[DFT-HSE06] AlB4N5 (space group I-4, tetragonal), +1.5% uniaxial strain parallel to [001]: me* = 0.39 mₑ
[vdW-DF3-opt1] PtRh4Si2 (space group R-3m, rhombohedral): calculated band gap Eg = 0.00 eV
[mBJ] InLaO4Rb2 (space group P2/m, monoclinic): orientationally averaged effective hole mass (harmonic average) = 1.786 mₑ
[DFT-PBEsol] Ag5Mg3 (space group C2/m): calculated band gap Eg = 0.00 eV
[DFT-HSE06] Co4GaPt4 (space group I4/mmm, tetragonal): electronic density of states near the Fermi level (within about 0.2 eV) = 0.309 states/eV per atom, spin polarization P close to the Fermi level = -28.12 %, largest on-site spin moment = 2.404 μ_B
[PET-MAD-S 1.6 (machine-learned potential)] Bi2GeTe4 (space group R3m, rhombohedral), R3m site ordering, fraction of unlike pairs = 20% (remark: doubtful: it includes the strain energy of another functional's geometry): configurational energy relative to the ordered R-3m structure containing 40% unlike pairs = 15.12 meV atom⁻¹
[SCAN+rVV10] GdSbO4 (space group P2/c) (remark: doubtful: it includes the strain energy of another functional's geometry): formation energy = -2.63 eV atom⁻¹
[PET-OMat-S (machine-learned potential)] UPt4Cd (space group F-43m) (remark: not the ground state): mean atomic volume = 18.3 Å^3/atom
[SevenNet-0 (machine-learned potential)] AuLiTi (space group I4mm, tetragonal) (remark: not the ground state): C44 = 27.08 GPa, Poisson's ratio from the Hill-averaged bulk and shear moduli = 0.427
[DFT-HSE06] AuCs2CuTe2 (space group C2/m, monoclinic): average Cs-site bond length (9 nearest neighbors) = 3.988 angstrom
[PET-OMat-S (machine-learned potential)] Co3Ni7PdPt (space group Fmmm, orthorhombic): K0 = 180 GPa
[MS2] Pb7Se3Te4 (space group R-3m, rhombohedral), R-3m site ordering, fraction of unlike pairs = 14%: calculated direct band gap = 0.516 eV
[DFT-PBEsol] TiO2 (space group P63/mmc): mean atomic volume = 24.2 Å^3/atom; vs experiment: TiO2 (P42/mnm): volume = 10.38 Å³/atom (diffraction)
[B1WC] MgMo5Te8 (space group F-43m, cubic): calculated band gap Eg = 0.82 eV
[PET-OMAD-S (machine-learned potential)] BaIn6Sn2 (space group P4/mmm, tetragonal) (remark: doubtful: it relaxed to a cell whose proportions differ from the given one's by over 8%): min. optical phonon freq. at Γ (imag. as negative) = 23.13 1/cm
[DFT-PBEsol] Tl2NbBr4I2 (space group I4/mmm): mean atomic volume = 32.0 Å^3/atom
[DFT-HSE06] PbGeBr4 (space group P2/m): calculated direct band gap = 3.107 eV, orientationally averaged effective hole mass (harmonic average) = 0.997 mₑ
[DFT-HSE06] Au3CuNi2Pt6Rh4 (space group P1, triclinic) (remark: doubtful: it includes the strain energy of another functional's geometry): formation energy = -0.06 eV atom⁻¹
[DFT-PBEsol] Cd3STe2 (space group Imm2, orthorhombic), -3% equibiaxial strain in (001), other strain components zero: calculated band gap Eg = 0.59 eV
[DFT-HSE06] Pb5STe5Zn (space group P3m1, trigonal): formation energy = -0.35 eV atom⁻¹
[DFT-PBEsol] BeHg5Te6 (space group P3m1, trigonal): mean atomic volume = 32.5 Å^3/atom
[DFT-HSE06] InN2Sc (space group P-3m1, trigonal), P-3m1 site ordering, fraction of unlike pairs = 25%: theoretical density = 5.575 g/cm3, avg. NN distance rNN = 2.150 angstrom, length of lattice vector a = 3.723 angstrom, c = 18.63 angstrom
[PET-OMat-S (machine-learned potential)] Ba3FeSn2O9 (space group P-3m1), -1.6% uniaxial strain along [11-20]: ΔE vs. the undeformed cell = 2.170 meV atom⁻¹, uniaxial stress σ (positive in tension) = -3.032 GPa
[MVS] PtZn8 (space group I4/mmm, tetragonal): electronic density of states near the Fermi level (within about 0.2 eV) = 0.218 states/eV per atom
[DFT-r2SCAN] H6NiPb (space group R-3m, rhombohedral), ε_biax = +2.4% in the (10-10) plane: calculated direct band gap = 2.544 eV
[optPBE-vdW] AlFe4GaN2 (space group P-6m2, hexagonal): formation energy = -0.13 eV atom⁻¹
[SevenNet-l3i5 (machine-learned potential)] SnSiO4 (space group Cmmm): formation energy = -2.00 eV atom⁻¹
[DFT-HSE06] manganese selenogallate (MnGa2Se4) (space group I-4, tetragonal), +1% uniaxial strain parallel to [001]: largest on-site spin moment = 4.493 μ_B, optical transition energy (median) = 6.345 eV, ΔE vs. the undeformed cell = 0.272 meV atom⁻¹, uniaxial stress σ (positive in tension) = 0.324 GPa; vs experiment: unstrained MnGa2Se4 (I-4): ordered moment = 4.8 μB (for Mn, neutron powder diffraction at 4.2 and 3 K)
[DFT-r2SCAN] OSe4Y5 (space group I4/m, tetragonal): formation energy = -2.10 eV atom⁻¹
[r²SCAN+D3(BJ)] C2H4FNS (space group P-1, triclinic), P = 1 GPa: calculated direct band gap = 3.181 eV
[DFT-HSE06] GdAsO4 (space group I41/a): mean atomic volume = 12.1 Å^3/atom
[MACE-MPA-0+D3(BJ) (machine-learned potential)] yttrium pentaphosphide (YP5) (space group P2_1/m, monoclinic), +2% uniaxial strain parallel to [100]: ΔE vs. the undeformed cell = 1.008 meV atom⁻¹, uniaxial stress σ (positive in tension) = 0.864 GPa